- molybdenum (Mo) (space group #229): PBE effective isotropic shear modulus μ 119 GPa, E_iso 310 GPa, Poisson's ratio (polycrystalline average) 0.303, elastic tensor component C11 465 GPa, elastic tensor component C12 160 GPa, elastic tensor component C13 160 GPa [measured: shear modulus 120 GPa (bcc), Young's modulus 320 GPa (fiber), Poisson's ratio 0.293 (fiber), C11 465 GPa (bcc, single crystal), C12 172.4 GPa (bcc, single crystal, 298 K)]
- YPtSb (space group F-43m), on the r2SCAN structure: PBEsol with ACBN0's U's (remark: with no U on a p shell) calculated energy band gap 0.22 eV [measured: band gap 0.16 eV (high-temperature resistivity)]
- B19 TiPd (space group #51): AM05 volume per atom 15.1 A^3/atom [measured: TiPd (Pm-3m): volume 16.08 Å³/atom (diffraction)]
- Sr₄V₂O₄(Se₂O₅)(SeO₃)₄ (space group #43): HSE06 volume per atom 15.6 A^3/atom [measured: volume 14.90 Å³/atom (296 K, diffraction)]
- Co₂TiGa (space group #225): RPBE unit-cell edge length a 5.884 angstrom [measured: a = 5.848 Å (298 K)]
- monoclinic tungsten trioxide (space group #14), r2SCAN-optimized structure: evGW0 calculated lowest direct bandgap 3.31 eV [measured: smallest direct gap 3.5 eV (direct optical gap, photoelectrochemical)]
- chalcopyrite silver gallium sulfide (space group #122): r2SCAN+D3 volume per atom 21.2 A^3/atom [measured: volume 21.30 Å³/atom (diffraction)]
- RbCuZrSe₃ (space group #63): r2SCAN+D4 unit-cell edge length a 3.899 angstrom, lattice parameter b 15.181 angstrom, unit cell dimension c 10.202 angstrom [measured: a = 3.895 Å (single crystal, 293 K, single-crystal X-ray diffraction, on the paper's own axes)]
- ilmenite nickel titanate (space group #148): r2SCAN+rVV10 Ni spin moment 1.62 μB [measured: ordered moment 2.25 μB (powder, for Ni, neutron diffraction)]
- Pd₂MnSn (space group #225): LDA heat of formation -0.27 eV/atom
- cementite (iron carbide) (space group #62): revPBE+D3 bulk elastic modulus 226 GPa [measured: bulk modulus 167 GPa (ferromagnetic, Vinet fit, compression)]
- demicheleite-(Cl) (bismuth sulfochloride), structure relaxed with r2SCAN+rVV10: HISS calculated lowest direct bandgap 2.93 eV [measured: band gap 1.89 eV (experimental value quoted from Springer Materials)]
- Pb4V2O4(Se2O5)(SeO3)4 (space group Fdd2): PBE unit-cell edge length a 12.353 angstrom, lattice parameter b 26.101 angstrom, unit cell dimension c 13.601 angstrom [measured: a = 12.215, b = 25.029, c = 13.015 Å (296 K, diffraction, on the paper's own axes)]
- rutile-type manganese(II) fluoride: r2SCAN+D3 (remark: D3 may have made this false) Mn spin moment 4.21 μB [measured: ordered moment 5 μB (rutile, for Mn)]
- barium hexaferrite (BaFe₁₂O₁₉) (space group #194): PBEsol volume per atom 9.4 A^3/atom [measured: volume 10.75 Å³/atom (diffraction)]
- NaCl-type indium monotelluride: SCAN (remark: without LO-TO splitting) ω_max(Γ) 83 1/cm
- alpha-tantalum hemicarbide (space group #164): revTPSS volume per atom 13.6 A^3/atom [measured: volume 13.77 Å³/atom (293 K, diffraction)]
- Sr(OH)2 (space group Pnma): B3LYP calculated lowest direct bandgap 6.12 eV
- KY(TeO₃)₂ (space group #62): SCAN heat of formation -2.07 eV/atom
- spinel ZnGa2O4 (space group Fd-3m): r²SCAN (remark: without LO-TO splitting) ω_max(Γ) 709 1/cm [measured: highest zone-centre phonon 714 cm⁻¹ (Raman)]
- BaSnS₂ (space group #14): r²SCAN unit-cell edge length a 6.123 angstrom, lattice parameter b 12.345 angstrom, unit cell dimension c 6.314 angstrom, lattice angle β 95.91 degrees [measured: a = 6.092, b = 12.162, c = 6.246 Å (monoclinic, P21/c setting, powder XRD, on the paper's own axes)]
- CsBa₂SnS₄Cl (space group #14): PBE+D3 heat of formation -1.67 eV/atom
- spherocobaltite (cobalt carbonate): PBE volume per atom 9.6 A^3/atom [measured: volume 9.39 Å³/atom (diffraction)]
- 3R-copper indium oxide: HSE06 volume per atom 13.7 A^3/atom [measured: volume 13.60 Å³/atom (diffraction)]